Calculated properties

tetragonal CsNb4O6 (space group P4/mmm)
functional: r2SCAN
formation energy: -2.41 eV atom⁻¹

anti-ThCr2Si2-type Er2BiO2(101) surface (space group I4/mmm)
functional: r2SCAN
E_surf: 0.92 J/m^2

monoclinic Na3Ti8O16 (space group Pm)
functional: r2SCAN
remark: the magnetic order is undecided
maximum atomic magnetic moment μ_max: 0.31 μ_B
saturation magnetization: 0.12 T
magnitude of the spin polarisation of the Fermi-level density of states: 100 %
magnetic energy difference ΔE = E_other − EFM (lowest-energy other order): 1 meV per magnetic atom

orthorhombic CoPd2(110) surface (space group Immm)
functional: r2SCAN
E_surf: 1.60 J/m^2

CaSnI4 (space group C2/m), gap: HSE06, wavelength: 248, thickness: 500
functional: an independent-particle absorption spectrum (r²SCAN, shifted to HSE06's gap)
calculated energy of the absorption threshold above the fundamental gap: 0.19 eV
index of refraction at 248 nm: 2.67
Δn at 248 nm: 0.721

monoclinic BiCu3Se4 (space group Cm), temperature: 300
functional: Boltzmann equation in r²SCAN
mean relative spectral width of the phonon modes at 300 K from Boltzmann transport theory at the r²SCAN level: 6.53 %
Wigner coherence term as a fraction of the total lattice thermal conductivity at 300 K (r2SCAN, Boltzmann transport): 12.84 %

hexagonal Ti4GeN3 (space group P63/mmc)
functional: r2SCAN
lowest intraband plasma frequency over all polarization directions: 4.17 eV
largest principal plasma frequency: 4.41 eV
plasma frequency along the a axis: 4.41 eV
plasma frequency along the b axis: 4.41 eV
c-axis plasma energy ħω_p: 4.17 eV
rms group velocity of electrons at the Fermi energy: 4.26 10⁵ m/s

rhombohedral lead niobate (space group R3m)
functional: r²SCANh
net spin moment: 0.00 μB per atom

orthorhombic Ba3Fe2O5 (space group Immm)
functional: Boltzmann equation in r²SCAN+U
coherence fraction κC/κL at 300 K (r2SCAN+U, BTE): 11.03 %
average frequency-normalised phonon broadening at 300 K from r2SCAN+U Boltzmann transport calculations: 3.88 %

tetragonal BeHgSn2As4 (space group I-42m), temperature: 300
functional: Boltzmann equation in the hybrid HSE06
average phonon linewidth-to-frequency ratio at 300 K from the Boltzmann transport equation with HSE06: 1.02 %
proportion of lattice thermal conductivity due to interband phonon tunnelling at 300 K (Boltzmann transport, HSE06): 0.89 %

wurtzite-derived Zn2PN3
functional: HSE06
calculated band gap: 4.04 eV
experimental value: band gap = 4.2 eV (powder, N K-edge X-ray emission and absorption spectroscopy)

monoclinic Cu2Ga2Te3Se (space group C2)
functional: Boltzmann equation in r²SCAN
Wigner coherence term as a fraction of the total lattice thermal conductivity at 300 K (r2SCAN, Boltzmann transport): 0.93 %
κph anisotropy ratio (max/min, 300 K, r2SCAN-BTE): 1.07
300 K lattice thermal conductivity (LTC) in the lowest-κ direction from r2SCAN Boltzmann transport calculations: 8.70 W m-1 K-1
mean relative spectral width of the phonon modes at 300 K from Boltzmann transport theory at the r²SCAN level: 1.30 %
average κL at 300 K (BTE, r2SCAN): 8.94 W m-1 K-1